Simulation summary

ZnAt$_{2}$ (C2/c); PET-MAD-S 1.6+D3(BJ) (machine-learned potential); V/N 39.2 Å³/atom
Ti$_{2}$Nb$_{2}$C$_{3}$N (Cmmm); HSE12s; V/N 10.3 Å³/atom
CaGeN (P4/nmm), +3% uniaxial strain along [001]; HISS; V/N 15.9 Å³/atom
AlCu (P6/mmm), -1.2% uniaxial strain along [1-100]; PBEsol; V/N 14.7 Å³/atom [experimental value: unstrained AlCu (C2/m): volume 14.03 Å³/atom (diffraction)]